Simulation summary

crystal	symmetry	case	observed	functional	remark	result
Ba2MnFeO6	P4/mmm	-	-	DFT (LDA)	-	net magnetic moment 0.67 μB per atom
Ta2NbVO10	Pm, no. 6	-	-	DFT-PBE	-	formation energy -2.66 eV per atom
Zr10AlPb6Sn	P-31m	+2.25% uniaxial strain along [11-20], other dimensions held	-	DFT-r2SCAN	-	density of states within about 0.4 eV of the Fermi level 0.584 states/eV per atom; energy relative to the unstrained cell 6.612 meV/atom; uniaxial stress, positive in tension 4.060 GPa
BaTiO3	Pm, no. 6	+1.5% biaxial strain in the (001) plane, other dimensions held	unstrained BaTiO3 (tetragonal, P4mm): band gap 3.2 eV (approximate)	GW (G0W0@PBE)	-	calculated band gap 3.22 eV
Cd3ZnSSe3	Pm	+2.4% biaxial strain in the (001) plane	-	GLLB-SC	-	calculated band gap 1.29 eV
MoVS3Se	P3m1	-	-	PBE+D3(BJ)	-	net magnetic moment 0.12 μB per atom
Rb2ScAgBr6	Fm-3m	+1.5% biaxial strain in the (111) plane	-	DFT-PBE	-	calculated smallest direct gap 2.896 eV
B2 NiAl	Pm-3m	-	bulk modulus 158 GPa	DFT-PBE	-	bulk modulus 160 GPa
W2CrReO12	Imm2	-	-	DFT-PBEsol	-	formation energy -1.86 eV per atom
ZrMoS5	I4mm	at 4 GPa	-	DFT-PBEsol	-	calculated band gap 0.00 eV
In5GaP6	Cm, no. 8	-	-	DFT-r2SCAN	-	mean electron effective mass 0.07 electron masses
ordered Hf0.4Zr0.6S2	C2/m, no. 12	-	-	DFT-PBEsol	doubtful: it includes the strain energy of another functional's geometry	formation energy -1.47 eV per atom
Bi-IV	Cmce, no. 64	+1.6% biaxial strain in the (001) plane	-	DFT-PBEsol	-	longest distance from Bi to its first shell of neighbours 3.776 Å; strain normal to the (001) plane -1.090 %
ordered SnZr0.5Ti0.5O3	P4/mmm, no. 123	-	-	HSEsol	-	calculated band gap 2.15 eV
HfSn2SiO8	Cmmm, no. 65	+3% biaxial strain in the (001) plane	-	DFT-PBE	-	volume 12.1 Å³ per atom
Ni20B6Sn3	Fm-3m, no. 225	+3% uniaxial strain along [111]	unstrained Ni20B6Sn3 (Fm-3m): volume 10.26 Å³/atom (diffraction)	PET-OMat-S (machine-learned potential)	-	volume 10.6 Å³ per atom
KCdI2Br	P4/mmm	-	-	SevenNet-0 (machine-learned potential)	-	formation energy -1.09 eV per atom
Pt	-	+1.2% biaxial strain in the (111) plane	-	LAK	-	density of states at the Fermi level 1.957 states/eV per atom; mean Fermi velocity 3.932 10⁵ m/s; energy relative to the unstrained cell 1.729 meV/atom; mean in-plane stress, positive in tension 1.690 GPa
ilmenite-type NaNbO3	R-3, no. 148	+2% uniaxial strain along [11-20], other dimensions held	-	DFT-PBE	-	energy relative to the unstrained cell 3.090 meV/atom; uniaxial stress, positive in tension 3.684 GPa
BeBr2	P3121, no. 152	-	-	HSE06@PBE	-	calculated smallest direct gap 6.238 eV
Si2CGe	Cm, no. 8	-	-	DFT-PBEsol	-	lattice constant c 5.996 Å; density 3.917 g/cm³; mean distance to the nearest neighbour 2.048 Å; β of the conventional cell 108.7 °; shortest distance from C to its first shell of neighbours 1.888 Å; longest distance from C to its first shell of neighbours 2.095 Å
Zn3S2Te	I-4m2, no. 119	-	-	DFT-PBE	-	elastic constant C33 79.77 GPa; elastic constant C44 36.68 GPa; Poisson's ratio (Hill average) 0.292; longitudinal speed of sound in a polycrystal 4.537 km/s; transverse speed of sound in a polycrystal 2.461 km/s; elastic Debye temperature 287.2 K
ZnCdTe2	R3m	+2.25% biaxial strain in the (0001) plane	-	DFT-PBE	-	lattice constant a 4.621 Å; lattice constant c 43.90 Å; density 5.313 g/cm³; mean distance to the nearest neighbour 2.755 Å; shortest distance from Zn to its first shell of neighbours 2.674 Å; longest distance from Zn to its first shell of neighbours 2.780 Å
PbMgS2	R3m, no. 160	-	-	PBEsol+U	-	mean electron effective mass 0.54 electron masses